DFT results

Within r2SCAN meta-GGA, LaCoP in I41md (-1.6% biaxial strain in the (001) plane) is found to have a volume of 18.5 Å³/atom. Hf2PbN in P63/mmc was studied in DFT (PBEsol), where its calculated band gap equals 0.00 eV. Ag3Cd2BiO6 in No. 12 (biaxially strained by -3% in the (010) plane, cell otherwise fixed) was studied in MACE-MPA-0 (machine-learned potential), where its lowest optical phonon at the zone centre (negative if imaginary) equals 16.26 cm⁻¹. Within B1WC, Cd6TeSe5 in No. 157 (remark: doubtful: it includes the strain energy of another functional's geometry) is found to have an energy of mixing from CdSe and CdTe in the P63mc structure of 5.144 meV/atom. ordered Sn0.25Ge0.5Si0.25Se2 in No. 81 was studied in HISS, where its electron effective mass equals 1.44 m_e. Within DFT (PBEsol), zinc-blende magnesium selenide (under 1 GPa pressure) is found to have a volume of 25.6 Å³/atom. HgSnGaF6 in No. 143 was studied in TASK, where its density of states within about 0.2 eV of the Fermi level equals 0.394 states/eV per atom. Within r2SCAN meta-GGA, BaCaAuSb in No. 216 is found to have a calculated smallest direct gap of 1.190 eV. alpha-lead(IV) oxide ([001]–[100] shear strain: +3.6%) was studied in PET-MAD-S 1.6 (machine-learned potential), where its lowest optical phonon at the zone centre (negative if imaginary) equals 83.26 cm⁻¹. ordered Hf0.5Ti0.5GeO4 in No. 35 was studied in r2SCAN meta-GGA, where its formation energy equals -2.68 eV/atom. Within HSE06 hybrid DFT, RhCu5 in Cmmm is found to have a lowest optical phonon at the zone centre (negative if imaginary) of 141.3 cm⁻¹. Within PET-MAD-S 1.6 (machine-learned potential), CaPbMo2O8 in No. 82 is found to have a transverse speed of sound in a polycrystal of 2.387 km/s and an elastic Debye temperature of 330.4 K. Within PET-OMAD-S+D3(BJ) (machine-learned potential), Cd2HgIn3Sb3S3 in No. 8 is found to have a transverse speed of sound in a polycrystal of 1.621 km/s and an elastic Debye temperature of 177.1 K. Within DFT (PBEsol), Rb2SrCd2O4 in No. 12 is found to have a volume of 19.5 Å³/atom. fluorite-type PtIn2 (ε_[110] = +0.75%, uniaxial) was studied in r2SCAN+SOC, where its volume equals 21.9 Å³/atom. When unstrained PtIn2 (Fm-3m) is measured, the volume is 21.37 Å³/atom (diffraction). Within r2SCAN meta-GGA, ordered Ge0.5Sn0.5S0.75Se0.25 in No. 160 (remark: doubtful: it relaxed to a cell whose proportions differ from the given one's by over 8%) is found to have a formation energy of -0.29 eV/atom.